Calculated properties

Formula  Space group  Case  Theory  Remark  Result  measured
TaS2  R-3m  under uniaxial strain of +3.6% in the [11-20] direction  r2SCAN+D3(BJ)  -  D(E) averaged from about 0.2 eV below to about 0.2 eV above E_F 0.533 states/eV per atom; strain energy E_s 11.38 meV per atom; uniaxial stress (tension positive) 5.196 GPa  -
Sn3SSe3Te2  P3m1  P3m1 ordered phase, 25% dissimilar pairs  r2SCAN+D3(BJ)  -  unit cell dimension a 3.885 Å; c lattice constant 19.10 Å; density 5.855 g/cm³; average nearest-neighbor distance ⟨d_NN⟩ 2.751 Å  -
MoNi4  I4/m  -  r2SCAN  -  calculated band gap 0.00 eV  band gap 0 eV (metallic, no gap)
KGaGeO4  I-4  -  MACE-MPA-0 (machine-learned potential)  -  atomic volume 17.0 A^3/atom  -
Li3PO4  I-42m  -  PBEsol  doubtful  harmonic average of the effective mass of holes over crystal directions 6.821 m_e  -
MgSc2GeO6  P-6m2  -  optPBE-vdW  -  wavenumber of the lowest-lying optical phonon at the Brillouin zone centre (negative if imaginary) 12.70 cm⁻¹  -
MgSnZn2O4  Imm2  -  rev-vdW-DF2  -  calculated band gap 1.79 eV  -
ordered Nb0.8Ta0.2W  P4/mmm  -  HSE06  -  calculated band gap 0.00 eV  -
MgMoN2  P63/mmc  under uniaxial strain of -0.5% in the [11-20] direction  r2SCAN  -  m_e* 0.61 m_e  -
α-MoCl4  -  cell parameters taken from NbCl4  r2SCAN+rVV10  doubtful: the cells may be in different spin or electronic states, so their differences needn't come from the stated change  net magnetic moment μ 0.20 μB/atom  -
Cu2ZnPbS2Se2  Fmm2  -  PBEsol  -  D(E) averaged from about 0.2 eV below to about 0.2 eV above E_F 0.310 states/eV per atom; polycrystalline shear modulus in the Voigt-Reuss-Hill approximation 21.80 GPa; aggregate Young's modulus Y (VRH) 59.02 GPa; ν_H 0.354; longitudinal wave speed c_L in a polycrystal 4.026 km s⁻¹; isotropic aggregate V_S 1.916 km s⁻¹  -
ordered Cd0.6Zn0.4S0.4Te0.6  Imm2  -  HISS  -  calculated E_g (direct) 1.903 eV  -
Sc6Zn5Si  Cmmm  -  PBEsol  -  atomic volume 17.8 A^3/atom  -
Cs2Rb2HgSb2  R-3m  -2% (0001) biaxial strain  r2SCAN  -  m_e* 0.30 m_e  -
V3Mo3Ge2  Pmm2  cell parameters taken from V3Cr3Ge2  r2SCAN  -  average nearest-neighbor distance ⟨d_NN⟩ 2.370 Å; mean bond length between the Mo site and its 14 nearest neighbours 2.692 Å  -
Mg2GeTe4  I-42m  -  PBEsol  without LO-TO splitting  ω_max(Γ) 247 cm⁻¹  -